Simulation summary

La2Fe2Al2C in C2/m by DFT (r2SCAN) → lattice constant a 11.33 Å, lattice constant b 4.172 Å, lattice constant c 7.458 Å, density 5.669 g/cm³, mean distance to the nearest neighbour 2.227 Å, β of the conventional cell 130.8 °
Cu2AlGaO4 in P-3m1, 1 + 1 superlattice by DFT (PBEsol) → volume 10.4 Å³/atom
B4P2AsSb in Amm2 by GFN1-xTB (tight binding) → lowest optical phonon at the zone centre (negative if imaginary) 94.53 cm⁻¹
Au2Nb3 in I4/mmm, at 3 GPa by DFT (PBEsol) (remark: without LO-TO splitting) → top optical phonon 195 cm-1
La2BiSb2 in Immm by DFT (r2SCAN) → volume 32.2 Å³/atom
NiVF6 in R-3 by r²SCAN+rVV10 (remark: not the ground state; doubtful: the run may have ended in a false, metastable or unconverged electronic or spin state) → density of states within about 0.2 eV of the Fermi level 0.615 states/eV per atom, spin polarisation near the Fermi level 100 %
AlSCl in P3m1 by HSE06+BSE → binding energy of the lowest direct exciton 0.710 eV, refractive index at 589 nm with excitons 2.082
BaSr3Ca4Sn4 in Pm by DFT (r2SCAN) → mean electron mass 0.25 m_e
Sr4ZnCdBi4 in Cm by DFT (r2SCAN) → volume 34.9 Å³/atom
InGa3Te3S in P3m1, +2% biaxial strain in the (0001) plane by MN15 → calculated band gap 2.04 eV
V7Cr in I4/mmm, +1.5% biaxial strain in the (001) plane by hybrid DFT (HSE06) → lowest optical phonon at the zone centre (negative if imaginary) 52.43 cm⁻¹
MgCdZn5Se7 in R3m by DFT (r2SCAN) → lattice constant a 4.070 Å, lattice constant c 70.35 Å, density 5.016 g/cm³, mean distance to the nearest neighbour 2.478 Å
ordered In0.5Ga0.5P in Cmmm by optB88-vdW → energy of mixing from GaP and InP in the P42/mnm structure 15.48 meV/atom
CsCl-type CoAl by r²SCAN+rVV10 → volume 11.2 Å³/atom
NiF3 in R-3c, on the lattice of PdF3 by DFT (PBEsol) → lowest optical phonon at the zone centre (negative if imaginary) -724.7 cm⁻¹
NbSnS2Se2 in P-3m1, +1.2% biaxial strain in the (0001) plane by r²SCAN+D3(BJ) (remark: without LO-TO splitting) → top optical phonon 358 cm-1
Rb3VSe4 in I-43m by hybrid DFT (HSE06) → calculated smallest direct gap 2.164 eV
Ag2CdHfSe2Te2 in Fmm2 by hybrid DFT (HSE06) → volume 31.0 Å³/atom
SnBiO2I in I4mm by TM → calculated band gap 1.51 eV
Ta2Nb in I4/mmm by LAK → density of states within about 0.2 eV of the Fermi level 1.408 states/eV per atom, mean Fermi velocity 4.788 10⁵ m/s
Cs3VO4 in I-42m by DFT (PBEsol) (remark: without LO-TO splitting) → top optical phonon 806 cm-1
BaCu2TiS3Se in P1 by DFT (PBEsol) (remark: doubtful) → mean electronic relative permittivity 8.625, long-wavelength refractive index (mean over directions) 2.937
Mg2Al2S3Te2 in P-3m1, -0.8% biaxial strain in the (0001) plane by DFT (r2SCAN) → calculated band gap 2.61 eV
AlB2-type MoB2 by vdW-DF3-opt1 → volume 8.7 Å³/atom; vs expt.: volume 8.14 Å³/atom (diffraction)